| compound | symmetry | system | method | remark | result | measured |
|---|---|---|---|---|---|---|
| Mg₃BeS₄ | P4̄3m | - | r2SCAN | - | conduction-band effective mass 0.42 m_e | - |
| AgSn4 | Ccce | - | LDA | doubtful | electronic density of states near the Fermi level (within about 0.2 eV) 0.474 states/eV per atom | - |
| BePbSb2 | I-42d | - | PBEsol | - | ΔEf 0.15 eV atom⁻¹ | - |
| MoHfSi₂C₄ | P3m1 | (0001) in-plane biaxial strain of -1% | HSE06 | - | cell volume per atom 12.1 Å3/atom | - |
| Ga₂In₂N₃Sb | R3m | - | vdW-DF-C09 | - | ΔEf -0.09 eV atom⁻¹ | - |
| ordered Cs₀.₅K₀.₅H | R3m | - | vdW-DF | - | orientationally averaged effective hole mass (harmonic average) 1.029 m_e | - |
| ordered Sc₀.₅In₀.₂₅Al₀.₂₅N | R3m | - | AM05 | - | theoretical direct band gap 1.499 eV | - |
| RhV₃Hf₂ | R3̄m | - | HSE06 | - | theoretical band gap 0.00 eV | - |
| PbCd₅Se₄Te₂ | P3m1 | - | PBEsol | - | theoretical direct band gap 0.398 eV | - |
| HfLaN₂ | R3̄m | - | r2SCAN | - | room-temperature resistivity 21.6 uOhm cm | - |
| Ru₆Zr₂HfSc₃ | Immm | - | r2SCAN | - | average distance d_avg from Hf to the 8 nearest atoms 2.783 Å | - |
| PtLa₂Ge | Amm2 | - | HSE06 | - | ΔEf -1.12 eV atom⁻¹ | - |
| Ni₃Ge | P6₃/mmc | - | r2SCAN | - | cell volume per atom 11.0 Å3/atom | - |
| LaRbO₂ | R3m | - | DSH | - | theoretical band gap 6.33 eV | - |
| V₂HfSrO₈ | C2/m | - | r2SCAN0 | - | theoretical direct band gap 5.740 eV | - |
| PdCuGa2 | Fm-3m | - | rSCAN | - | ΔEf -0.30 eV atom⁻¹ | - |
| KNbS3 | R-3 | - | PBEsol | - | cell volume per atom 24.8 Å3/atom | - |
| BaSi₂ | P4₃32 | (001) in-plane biaxial strain of -2.4% | PET-OMat-S (machine-learned potential) | without LO-TO splitting | maximum zone-center phonon frequency (no LO-TO splitting) 344 cm^-1 | BaSi2 (orthorhombic, Pnma): highest zone-centre phonon 486 cm⁻¹ (film, Raman microscopy) |
| Hf2TiMnAl3 | P6mm | -1% uniaxial strain along [11-20] | r2SCAN | doubtful | length of lattice vector a 5.217 Å; length of lattice vector c 5.134 Å; calculated density 7.468 g/cm³; avg. NN distance rNN 2.662 Å; shortest Hf–neighbor distance in the first coordination shell 2.961 Å; maximum first-shell bond length around hafnium 3.295 Å | - |
| AlGa₂Sr₂ | Immm | - | HSE06 | - | ΔEf -0.34 eV atom⁻¹ | - |
| H₂ScBr₅ | P1 | - | PET-OMat-S+D3(BJ) (machine-learned potential) | - | bulk modulus B 12 GPa | - |
| MgPb4S5 | R3m | - | PET-OMAD-S (machine-learned potential) | - | ΔEf -0.53 eV atom⁻¹ | - |
| ZnAgCl₃ | Cmc2₁ | - | r2SCAN+D3(BJ) | - | cell volume per atom 23.7 Å3/atom | - |
| NiSc₂Mg₂ | I4/mmm | (001) in-plane biaxial strain of +2% | r2SCAN | - | cell volume per atom 20.5 Å3/atom | - |
| K₂CsCl₃ | P3̄m1 | - | WC | - | cell volume per atom 34.0 Å3/atom | - |
| Ca3Cu2Zn2P4 | P-3m1 | -4.5% uniaxial strain along [0001], other dimensions held | LDA | doubtful: the gap is so narrow that the bands may be crossed or inverted | theoretical direct band gap 0.115 eV | - |
| LaBa₂SbO₆ | Fm3̄m | - | HSE06 | - | ΔEf -2.66 eV atom⁻¹ | - |
| TiAl3 | Pm-3m | on the lattice of TiRu3 | PET-OMat-S (machine-learned potential) | - | minimum optical phonon frequency ω_min at the Γ point (imaginary modes negative) 293.1 cm^-1 | - |
| ordered PbZnS₁.₅Te₀.₅ | Pm | - | MACE-MPA-0 (machine-learned potential) | - | minimum optical phonon frequency ω_min at the Γ point (imaginary modes negative) 34.35 cm^-1 | - |
| kesterite Cu2ZnGeS4 | I-4 | -3% biaxial strain in the (110) plane | HSE06 | - | theoretical band gap 2.08 eV | unstrained Cu2ZnGeS4 (I-4): band gap 2.11 eV (10 K, optical transmission) |
| MgSn₅S₄Te₂ | P3m1 | - | PBEsol | - | calculated density 4.252 g/cm³; avg. NN distance rNN 2.766 Å; length of lattice vector a 4.689 Å; average distance from the Sn site to its 4 nearest neighbors 2.859 Å | - |
| ZrNi3Si2 | P6/mmm | - | PBEsol | - | cell volume per atom 12.8 Å3/atom | - |